| crystal | symmetry | system | functional | atomic volume [Å3/atom] | experiment |
|---|---|---|---|---|---|
| Y<sub>3</sub>GaO | Pm-3m | - | BEEF-vdW | 21.0 | - |
| rutile germanium dioxide | P4<sub>2</sub>/mnm | -1% uniaxial strain parallel to [110] | r2SCAN+D3(BJ) | 9.2 | unstrained GeO2 (P42/mnm): volume = 9.23 Å³/atom (diffraction) |